We ran HISS on ordered Hg0.25Mg0.75S0.5Te0.5 [Cm] and found that its volume is 28.1 Å³/atom.
When Rb3KH4 [Pm-3m] is calculated with HSE06, the volume is 26.3 Å³/atom.
We ran optB88-vdW on Si4SrY [I-4m2] and found that its volume is 21.3 Å³/atom.
Measurements on unstrained InSb (F-43m) find a volume of 34.12 Å³/atom (diffraction). When zinc-blende InSb (+2% biaxial strain in the (001) plane) is calculated with WC, the volume is 34.8 Å³/atom.
We ran LDA on CaGa3La2 [P4/mmm] and found that its volume is 23.9 Å³/atom.
When AgCsS [P4/nmm] is calculated with revTPSS, the volume is 27.8 Å³/atom.
When CaCdNaP [F-43m] is calculated with PBEsol+D3(BJ), the volume is 21.1 Å³/atom.
When CdB2O4 [Cccm] (+1.6% uniaxial strain along [100]) is calculated with PBEsol, the volume is 9.5 Å³/atom.
We ran r2SCAN on AlAsHf4N2 [P-6m2] and found that its volume is 15.5 Å³/atom.
When AsCaMgPSr [Cmc21] (at 1 GPa) is calculated with MACE-MPA-0 (machine-learned potential), the volume is 25.3 Å³/atom.
We ran HSE06 on Al3InN6Sc2 [P-3m1] (-0.8% biaxial strain in the (0001) plane) and found that its volume is 9.8 Å³/atom.
We ran LDA on CN2Ta6 [P-31m] and found that its volume is 13.1 Å³/atom.